First-principles data

With GW (G0W0 from LDA), we obtain for Al2GaP2As (P3m1, #156) a computed direct band gap of 2.041 eV. Calculations on ordered NiAs0.5Sb0.5 (P-6m2, #187) (pressure: 8 GPa) with optB88-vdW yield a volume per atom of 15.6 Å^3/atom. With PBEsol, we obtain for WCr3O12 (Pm, #6) (biaxially strained by -1.5% in the (001) plane) a computed band gap Eg of 1.15 eV. With PET-OMat-S (machine-learned potential), we obtain for Ag2AuSn (Pmmn, #59) a volume per atom of 19.5 Å^3/atom. Calculations on Ge6SSe2Te3 (C2/m, #12) (pressure: 6 GPa) with vdW-DF-cx yield a volume per atom of 22.3 Å^3/atom. With PBE, we obtain for InGaSbBi (R3m, #160) (biaxially strained by +3% in the (10-10) plane) an average DOS within approximately ±0.2 eV of the Fermi level of 0.121 states/eV per atom. Calculations on K3TaNb2O9 (Cm, #8) (biaxially strained by -2% in the (100) plane) with PBEsol yield an electron band mass of 0.43 mₑ. Calculations on ordered Nb0.5Ta0.5Si0.5Ge0.5 (Pmmm, #47) with PET-MAD-S 1.6 (machine-learned potential) yield an E_f of -0.19 eV/atom. Calculations on ordered Cu3Ta0.5Nb0.5Te4 (P-42m, #111) with PBEsol yield a computed band gap Eg of 0.94 eV. With r2SCAN, we obtain for cubic La2O3 an a-axis length of 11.38 Å, a D_calc of 5.875 g/cm3, an average distance from each atom to its closest neighbor of 2.420 Å, a smallest first-neighbour distance of lanthanum of 2.417 Å and a maximum first-shell La–neighbour separation r_max of 2.502 Å. Experimentally, it has a = 11.309 Å (cubic, powder, 298 K, minority phase in V-Fe-Ti-Cr-La alloy, 5 at% La, XRD Rietveld refinement) and a density of 5.898 g/cm³ (cubic). Calculations on TaNb3W4Mo4 (Cm) (-3% uniaxial strain along [100]) with PBE yield a computed band gap Eg of 0.00 eV. With PBE+D3(BJ), we obtain for Mo2ReS6 (P3m1, #156) (biaxially strained by +3% in the (0001) plane) an a-axis length of 3.253 Å, a c-axis lattice parameter of 17.48 Å, a D_calc of 5.912 g/cm3, an average distance from each atom to its closest neighbor of 2.409 Å, a smallest first-neighbour distance of rhenium of 2.386 Å and a maximum first-shell Re–neighbour separation r_max of 2.388 Å. Calculations on AgI (Fm-3m) with PET-MAD-S 1.6 (machine-learned potential) yield a volume per atom of 29.2 Å^3/atom. As measured, AgI (P6mm) has a volume of 34.45 Å³/atom (diffraction). With PET-MAD-S 1.6 (machine-learned potential), we obtain for C11b NbSi2 a frequency of the lowest Γ-point optical mode (negative values denote imaginary frequencies) of 272.0 1/cm. Calculations on ordered Mg0.5Cd0.5Sc2O4 (F-43m, #216) with HSE06 yield a computed direct band gap of 5.335 eV. Calculations on Cd2TiO4 (Pbam) with SevenNet-l3i5 (machine-learned potential) yield a compression modulus of 146 GPa. With MACE-MPA-0 (machine-learned potential), we obtain for ordered Mg0.25Cd0.25Zn0.5O (P3m1, #156) ((11-20) biaxial strain, ε∥ = +2%, ε⊥ = 0) a strain energy per atom of 8.092 meV per atom and a mean in-plane normal stress in the tension-positive convention of 4.648 GPa. Calculations on Cu4AlVO8 (P2/m, #10) with PBE yield a D_calc of 5.259 g/cm3, an average distance from each atom to its closest neighbor of 1.907 Å, an a-axis length of 5.555 Å, a b-axis length of 2.857 Å, a c-axis lattice parameter of 9.263 Å and a conventional unit cell angle β of 98.80 degrees. Calculations on Zr2Al (I4/mcm, #140) with PBE yield an average DOS within approximately ±0.2 eV of the Fermi level of 1.135 states/eV per atom. With PBE, we obtain for NaTlIn2C2 (P-6m2, #187) a frequency of the lowest Γ-point optical mode (negative values denote imaginary frequencies) of 27.37 1/cm. Calculations on a 2D sheet of VOCl (biaxial in-plane strain ε = -1.2%) with PBEsol yield an average DOS within approximately ±0.2 eV of the Fermi level of 0.852 states/eV per atom, a spin polarisation in the vicinity of the Fermi level of 100 %, a maximum spin magnetic moment on a single atom of 1.848 μB, a strain energy per atom of 3.252 meV per atom and a mean in-plane stress (σxx + σyy)/2 (negative in compression) of -1.744 N/m. Calculations on L21 ZnCo2Ge (at the lattice parameters of FeCo2Ge) with PBE yield a total magnetic moment per atom of 0.02 Bohr magnetons per atom. Calculations on ordered In0.75Ga0.25P (P-43m, #215) (biaxially strained by -2.4% in the (111) plane) with PBE yield an electron band mass of 0.06 mₑ. Calculations on TaVC2 (P3m1, #156) (at the lattice parameters of TaSiC2) with PBEsol yield a resistivity–mean free path product in the basal plane of 13.18 10⁻¹⁶ Ω m² and a ρλ along the c-axis of 5.011 10⁻¹⁶ Ω m².